Computed values

According to r²SCAN+rVV10, from the Fermi surface, tetragonal AgAuHg (space group I4mm) has an average unscreened plasma frequency of 8.72 eV. According to r²SCAN with independent particles and HSE06's gap, at long wavelengths, cubic Cu₁₂Si₅O₁₆ (space group I23) has a static birefringence Δn (IPA) of 0.000 and a long-wavelength refractive index (IPA) of 1.72. According to r²SCAN, orthorhombic SrLaC₄ (space group Imma) has a rigidity modulus of 34 GPa and an elastic modulus of 88 GPa. According to HSE06, orthorhombic B₂AsP (space group Pna2₁) has a calculated band-gap energy of 1.81 eV. According to r²SCAN, tetragonal Ca₂Sb (space group I4/mmm) has a bulk elastic modulus of 38 GPa. At the HSE06 level, tetragonal BaSnGeAs₂ (space group P4₂mc) shows a net magnetic moment μ of 0.00 μB/atom. According to r²SCAN, for the best-conducting or the mean polarisation, hexagonal LaIr₃B₂ (space group P6/mmm) (remark: above a zero of ε1 at 1.35 eV that is too damped to count) has a lowest plasmon energy ħω_p (highest-conductivity or averaged polarization) of 13.45 eV. At the r²SCAN level, CsY4BiTe4 (space group R3m) shows an average volume per atom of 33.7 Å³ per atom. According to r²SCAN, orthorhombic Y₃AlPo₆ (space group Cmc2₁) has a ρ_calc of 7.23 g/cm3, a decomposition energy (negative if stable) of 77 meV/atom and an E_coh of 3.93 eV atom⁻¹. According to DD-RSH-CAM with spin-orbit coupling, tetragonal BaHfN₂ (space group P4/nmm) has a calculated band-gap energy of 2.55 eV. As measured, BaHfN2 (P4/nmm) has a band gap of 2.17 eV (polycrystal, optical absorption edge). According to PBEsol, TiSiAs (space group P4/nmm) has an average volume per atom of 15.3 Å³ per atom. At the G₀W₀@r²SCAN level, rhombohedral MgPo (space group R-3m) (start: r²SCAN, carriers: electrons) shows a me* (G0W0, lightest direction) of 0.05 m_e, a me* (G0W0, heaviest direction) of 0.05 m_e, an assured conduction-band density of states effective mass in the G0W0 approximation of 0.04 m_e, an electron Fermi-surface complexity factor from one-shot GW of 0.9 and an assured Fermi surface complexity factor for electrons from G0W0 of 0.9. According to r²SCAN, rhombohedral SrZr(BO₃)₂ (space group R-3) has an enthalpy of formation of -3.17 eV atom⁻¹. According to r²SCAN, cubic PdSi₂ (space group Fm-3m) has a net magnetic moment μ of 0.00 μB/atom. According to r²SCAN, ScTe2 (space group Immm) has an average volume per atom of 27.6 Å³ per atom. At the r²SCAN+rVV10 level, orthorhombic ordered Ga₀.₂Al₀.₈P (space group Cmc2₁) shows a bulk elastic modulus of 91 GPa. At the Boltzmann equation in r²SCAN, with F's mass set to 58.7 level, PdF2-type NiF₂ (temperature: 300, mass of: F, mass: 58.7) shows a mean relative phonon linewidth at 300 K (BTE, r2SCAN, one element's mass changed) of 1.13 %, a share of κ_lat due to interband phonon tunnelling at 300 K (r2SCAN, Boltzmann equation, mass substitution on one element) of 4.71 %, a four-phonon contribution to the total scattering rate of heat-carrying phonons at 300 K with one element's mass modified (BTE, r2SCAN) of 8.5 % and a κ-weighted median phonon MFP at 300 K with mass substitution on one element (Boltzmann transport, r2SCAN meta-GGA) of 12.2 nm. At the r²SCAN level, cubic LiCu₂ (space group Fd-3m) (spin-orbit: if heavy) shows an Allen-Dynes logarithmic average frequency ωln (r2SCAN, any SOC correction included) of 15.1 meV and a product λ⟨ω²⟩ of EPC constant and mean square phonon frequency in r2SCAN, with any SOC correction of 110 meV². At the phonons alone in r²SCAN, at 300 K level, rhombohedral Li₃Pd₂ (space group R-3m) shows an electron mean free path λ at 300 K (r2SCAN) of 20.3 nm. At the r²SCAN level, delafossite LaCuO₂ (temperature: 300) shows a r2SCAN BTE lattice thermal conductivity along c at 300 K of 20.23 W/(m K). According to PBEsol, rhombohedral ScNbN₂ (space group R-3m) has an enthalpy of formation of -1.72 eV atom⁻¹. At the r²SCAN level, monoclinic Sc₅As₂Te₄ (space group P2/m) shows a rigidity modulus of 41 GPa and an elastic modulus of 101 GPa. According to r²SCAN, rhombohedral In₇HfO₁₂ (space group R-3) has an average volume per atom of 13.4 Å³ per atom. At the r²SCAN+U level, MgRh2TiO6 (space group Pc) shows a net magnetic moment μ of 0.00 μB/atom. At the r²SCAN level, tetragonal Ag₃Sn₄SiP₆ (space group I-42m) shows an average volume per atom of 22.2 Å³ per atom. At the r²SCAN level, tetragonal Li₃Be₃As₂P (space group P4/nmm) shows a r2SCAN-BTE phonon thermal conductivity at 300 K, maximised over all directions of 8.56 W/(m K). According to r²SCAN+rVV10, the (102) surface of BaSrPH (space group P21/c) has an ionization potential (IP) of 3.16 eV. At the r²SCAN level, orthorhombic RbMnN₂ (space group Cmce) shows a rigidity modulus of 20 GPa and an elastic modulus of 53 GPa. At the Boltzmann equation in r²SCAN+rVV10, with Li's mass set to 1 level, cubic LiInSi (space group F-43m) (temperature: 300, mass of: Li, mass: 1.0) shows a share of κ_lat due to interband phonon tunnelling at 300 K (r2SCAN, Boltzmann equation, mass substitution on one element) of 0.19 %, a four-phonon contribution to the total scattering rate of heat-carrying phonons at 300 K with one element's mass modified (BTE, r2SCAN) of 33.9 %, a κ-weighted median phonon MFP at 300 K with mass substitution on one element (Boltzmann transport, r2SCAN meta-GGA) of 158.2 nm, a κph,a (300 K, r2SCAN BTE, modified mass for one atomic species) of 32.95 W/(m K), a b-axis lattice thermal conductivity at 300 K (BTE, r2SCAN) with the atomic mass of one element changed of 32.95 W/(m K) and a r²SCAN Boltzmann transport lattice thermal conductivity κ_lat along c at 300 K with an artificial mass for one element of 32.95 W/(m K). According to r²SCAN, cubic Li₂AuSn (space group F-43m) has an enthalpy of formation of -0.55 eV atom⁻¹. According to Boltzmann equation in PET-MAD, on a structure that the potential relaxed and DFT didn't, with Hg's mass set to 24.3, monoclinic ordered Mg₂.₇₅Hg₀.₂₅As₂ (space group C2) (temperature: 300, mass of: Hg, mass: 24.3) has an orientationally averaged κph at T = 300 K from the BTE with a machine-learned force field and an artificial mass for one element of 2.50 W/(m K), a maximum directional κ_lat at T = 300 K from the phonon BTE with an ML potential and an artificial mass for one element of 2.61 W/(m K), a lattice thermal conductivity along the least conductive direction at 300 K (BTE, machine-learned potential, atomic mass of one element changed) of 2.34 W/(m K), a κL,max/κL,min at 300 K with the mass of one element altered (MLIP, BTE) of 1.12, an average κL at 300 K without isotope scattering (MLIP, BTE, one element's mass altered) of 2.50 W/(m K) and a MLIP-BTE average phonon linewidth normalized by frequency at 300 K with mass substitution on one element of 2.39 %. At the r²SCAN+U level, orthorhombic CdNiPt₂O₆ (space group Cmmm) shows an average volume per atom of 11.2 Å³ per atom.